InB3N2P2 in Pmm2 by LAK (remark: doubtful: it includes the strain energy of another functional's geometry) -> formation energy -0.04 eV per atom
Ga4Sb3PS4 in Cm by DFT (PBEsol) -> mean distance from the Ga site to its 4 nearest neighbours 2.415 Å
Ba2Au4Zn3Ga in P-4m2 by r2SCAN meta-GGA -> lattice constant a 4.742 Å, lattice constant c 10.11 Å, density 9.699 g/cm³, mean distance to the nearest neighbour 2.808 Å
PdGe in P63/mmc by LAK (remark: doubtful: it includes the strain energy of another functional's geometry) -> energy relative to the Pnma structure 102.5 meV/atom
YPd5Al4 in P4/mmm, uniaxially strained by +1.5% along [100] by SCAN+rVV10 (remark: doubtful) -> density of states within about 0.2 eV of the Fermi level 0.365 states/eV per atom
WSe2 in P-6m2, applied [11-20]–[1-100] shear of +3.6% by r2SCAN meta-GGA -> hole mass (harmonic mean over directions) 0.935 m_e [expt.: WSe2 (monolayer, P63/mmc): hole mass = 0.45 m_e (monolayer, temperature dependence of Shubnikov-de Haas oscillation amplitude)]
C7H4I2Se in P21/m, in the C7H4Br2Se lattice by r2SCAN+D3(BJ) -> mean distance to the nearest neighbour 1.348 Å, mean distance from the I site to its first shell of neighbours 2.099 Å
Ba2Sr4N3H3 in C2/m, biaxially strained by +1% in the (010) plane by DFT-LDA -> theoretical band gap 1.72 eV
Cd4SeSPo2 in Aem2 by HSE06 hybrid DFT -> theoretical band gap 0.55 eV
pseudowollastonite-type SrSiO3, uniaxially strained by +2.4% along [010] by r2SCAN meta-GGA -> mean electron effective mass 0.47 electron masses
GdH3 in P63/mmc, biaxially strained by -2% in the (0001) plane by DFT (PBEsol) -> density of states within about 0.2 eV of the Fermi level 0.040 states/eV per atom, spin polarisation near the Fermi level 29.82 %, largest spin moment on one atom 6.796 μB, energy relative to the unstrained cell 7.013 meV/atom, mean in-plane stress, positive in tension -5.655 GPa
Co6PtNi in Pmm2 by EAM (force field) -> shear modulus (Hill average) 63.03 GPa, Young's modulus (Hill average) 170.7 GPa, Poisson's ratio (Hill average) 0.354, longitudinal speed of sound in a polycrystal 5.021 km/s, transverse speed of sound in a polycrystal 2.386 km/s, elastic Debye temperature 355.2 K
MgSr in Pm-3m by MS-B86bl -> volume 38.1 Å³ per atom
CuNiSbS3 in P212121, biaxially strained by +0.5% in the (001) plane by SevenNet-l3i5+D3(BJ) (machine-learned potential) (remark: doubtful: it relaxed to a cell whose proportions differ from the given one's by over 8%) -> energy relative to the unstrained cell 0.186 meV/atom, mean in-plane stress, positive in tension 0.330 GPa
Co3Pt2Fe3 in R-3m by r2SCAN meta-GGA -> density of states within about 0.2 eV of the Fermi level 0.656 states/eV per atom, spin polarisation near the Fermi level -57.74 %, largest spin moment on one atom 3.174 μB
CsMg3CdSb3 in Pmm2 by r2SCAN meta-GGA -> hole mass (harmonic mean over directions) 0.326 m_e, shear modulus (Hill average) 15.10 GPa, Young's modulus (Hill average) 37.46 GPa, Poisson's ratio (Hill average) 0.241, longitudinal speed of sound in a polycrystal 3.177 km/s
Ru6Al4SiGe in C2/m, -1% uniaxial strain along [100] by SevenNet-0 (machine-learned potential) -> energy relative to the unstrained cell 0.614 meV/atom, uniaxial stress, positive in tension -1.426 GPa
Ba2ZnSeO6 in Fm-3m by DFT (PBEsol) (remark: without LO-TO splitting) -> highest zone-center phonon frequency 615 cm⁻¹
Sc3As2Se in P-3m1, +0.5% uniaxial strain along [11-20] by r2SCAN meta-GGA -> reflectance at 589 nm 32.95 %, refractive index at 589 nm 3.099, extinction coefficient at 589 nm 1.298, refractive index at 193 nm 1.856, extinction coefficient at 193 nm 1.804
Ti2TaAl in P4/mmm by mBEEF -> formation energy -0.22 eV per atom
CmPt2 in Fd-3m, uniaxially strained by +1% along [111] by rVV10 -> net magnetic moment 2.32 μB per atom
Hf3PbO in Cmcm by DFT (PBEsol) -> density of states within about 0.2 eV of the Fermi level 0.564 states/eV per atom
ordered Ba0.5Sr0.5Cd in R3m, in the BaSrZn2 lattice by r2SCAN+SOC -> density of states within about 0.2 eV of the Fermi level 1.028 states/eV per atom, mean Fermi velocity 2.881 10⁵ m/s
Pd5S in C2/m by r2SCAN meta-GGA -> volume 14.9 Å³ per atom
Ti3NbZn8 in P3m1 by optPBE-vdW -> theoretical band gap 0.00 eV
HfZr2NiSi4 in Pm by MACE-MPA-0 (machine-learned potential) -> volume 16.3 Å³ per atom
SrMnSO6 in P312 by ωB97X -> theoretical band gap 8.81 eV
PbO in Fm-3m by N12 -> volume 17.5 Å³ per atom [expt.: PbO (P4/nmm): volume = 19.63 Å³/atom (78 K, diffraction)]
Ta3Co4Cu in Pmmm by DFT (PBEsol) -> formation energy -0.11 eV per atom
ordered Mg0.25Zn0.75Te in P-4m2 by PET-OMat-S (machine-learned potential) -> shear modulus (Hill average) 17.45 GPa, Young's modulus (Hill average) 45.69 GPa, elastic constant C11 68.58 GPa, elastic constant C12 17.98 GPa, elastic constant C13 32.25 GPa, elastic constant C33 56.40 GPa
AgCu in P4/mmm, uniaxially strained by +2% along [100] by BEEF-vdW -> volume 15.6 Å³ per atom
Re2AlGaSi2 in P21/m by r2SCAN meta-GGA -> theoretical band gap 0.48 eV